In experiments on FeNi3 (Pm-3m), the C11 is 250.8 GPa (rectangular parallelepiped resonance) and the C12 is 148 GPa (298 K). At the r2SCAN level, L12 FeNi3 [Pm-3m] shows an isotropic shear modulus of 105 GPa, an isotropic Young's modulus of 270 GPa, an isotropic Poisson's ratio of 0.286, an elastic constant C11 of 296 GPa, an elastic constant C12 of 167 GPa and an elastic constant C13 of 167 GPa.
Experimentally, Nb4AlC3 (P63/mmc) has a shear modulus of 127 GPa (413 MAX phase), a Young's modulus of 306 GPa and a Poisson's ratio of 0.2 (413 MAX phase). At the r2SCAN+D3 level, the niobium aluminum carbide Nb<sub>4</sub>AlC<sub>3</sub> [#194] shows an isotropic shear modulus of 159 GPa, an isotropic Young's modulus of 388 GPa, an isotropic Poisson's ratio of 0.223, an elastic constant C11 of 453 GPa, an elastic constant C12 of 133 GPa and an elastic constant C13 of 141 GPa.
At the vdW-DF2 level, NaCl-type barium sulfide shows an isotropic shear modulus of 24.2 GPa, an isotropic Young's modulus of 60.6 GPa, an isotropic Poisson's ratio of 0.250, an elastic constant C11 of 88.6 GPa, an elastic constant C12 of 16.2 GPa and an elastic constant C13 of 16.2 GPa.
Experiment gives CoF2 (P42/mnm) a shear modulus of 39.2 GPa (single crystal, Voigt-Reuss-Hill average of measured single-crystal constants) and a Poisson's ratio of 0.347 (rutile, 298 K, Hill average from single-crystal elastic constants, ultrasonic pulse). According to HSE06+D3, rutile-type cobalt(II) fluoride (remark: D3 may have made this false; near a switch in D3) has an isotropic shear modulus of 32.8 GPa, an isotropic Young's modulus of 89.9 GPa, an isotropic Poisson's ratio of 0.369, an elastic constant C11 of 124 GPa, an elastic constant C12 of 111 GPa and an elastic constant C13 of 90.5 GPa.
At the PBE+U level, Fe3P [I-4] shows an isotropic shear modulus of 40.0 GPa, an isotropic Young's modulus of 104 GPa, an isotropic Poisson's ratio of 0.300, an elastic constant C11 of 120 GPa, an elastic constant C12 of 59.1 GPa and an elastic constant C13 of 57.1 GPa.
At the vdW-DF-cx level, the strontium indium arsenide SrIn<sub>2</sub>As<sub>2</sub> [#194] shows an isotropic shear modulus of 29.4 GPa, an isotropic Young's modulus of 73.2 GPa, an isotropic Poisson's ratio of 0.245, an elastic constant C11 of 89.1 GPa, an elastic constant C12 of 26.1 GPa and an elastic constant C13 of 28.2 GPa.
Experiment gives BN (F-43m) a shear modulus of 410 GPa (zincblende, ceramic, resonance ultrasound spectroscopy with micromechanics correction), a Young's modulus of 847 GPa (cubic), a Poisson's ratio of 0.12 (cubic, polycrystal, 298 K), a C11 of 820 GPa and a C12 of 190 GPa (cubic (c-BN)). At the RPBE level, cubic boron nitride shows an isotropic shear modulus of 371 GPa, an isotropic Young's modulus of 828 GPa, an isotropic Poisson's ratio of 0.115, an elastic constant C11 of 758 GPa, an elastic constant C12 of 159 GPa and an elastic constant C13 of 159 GPa.
Experimentally, V2AlC (P63/mmc) has a shear modulus of 116 GPa, a Young's modulus of 283 GPa (211 MAX phase) and a Poisson's ratio of 0.2 (211 MAX phase). At the BLYP level, 211 MAX phase vanadium aluminum carbide shows an isotropic shear modulus of 117 GPa, an isotropic Young's modulus of 280 GPa, an isotropic Poisson's ratio of 0.196, an elastic constant C11 of 299 GPa, an elastic constant C12 of 62.1 GPa and an elastic constant C13 of 93.5 GPa.
When Mg3Al2Si3O12 (Ia-3d) is measured, the shear modulus is 89.6 GPa (pyrope), the Poisson's ratio is 0.28 (pyrope garnet), the C11 is 296.2 GPa (pyrope, garnet, single crystal, 298 K) and the C12 is 117 GPa (pyrope, garnet, single crystal, 298 K). According to optB88-vdW, Mg<sub>3</sub>Al<sub>2</sub>Si<sub>3</sub>O<sub>12</sub> [#230] has an isotropic shear modulus of 87.1 GPa, an isotropic Young's modulus of 222 GPa, an isotropic Poisson's ratio of 0.275, an elastic constant C11 of 283 GPa, an elastic constant C12 of 105 GPa and an elastic constant C13 of 105 GPa.
At the revPBE+D3 level, cadmium antimonide (CdSb) [#61] shows an isotropic shear modulus of 17.8 GPa, an isotropic Young's modulus of 47.6 GPa, an isotropic Poisson's ratio of 0.338, an elastic constant C11 of 69.2 GPa, an elastic constant C12 of 38.6 GPa and an elastic constant C13 of 31.7 GPa.
Experimentally, AlSb (F-43m) has a shear modulus of 31.9 GPa, a Young's modulus of 79.4 GPa (zincblende, isotropic polycrystal average), a Poisson's ratio of 0.26 (polycrystal, 298 K), a C11 of 89.39 GPa (sphalerite, 300 K, ultrasonic wave propagation) and a C12 of 43.4 GPa. According to vdW-DF2, aluminum antimonide (AlSb) [#216] has an isotropic shear modulus of 27.5 GPa, an isotropic Young's modulus of 67.4 GPa, an isotropic Poisson's ratio of 0.226, an elastic constant C11 of 67.1 GPa, an elastic constant C12 of 28.0 GPa and an elastic constant C13 of 28.0 GPa.
Experimentally, CuAl2 (I4/mcm) has a shear modulus of 41.4 GPa (4.2 K, ultrasonic pulse-echo), a Young's modulus of 109.9 GPa (theta phase, 4.2 K, pulse-echo-overlap ultrasound) and a Poisson's ratio of 0.34. At the SCAN level, θ-copper dialuminide [#140] shows an isotropic shear modulus of 55.5 GPa, an isotropic Young's modulus of 144 GPa, an isotropic Poisson's ratio of 0.296, an elastic constant C11 of 205 GPa, an elastic constant C12 of 72.7 GPa and an elastic constant C13 of 70.4 GPa.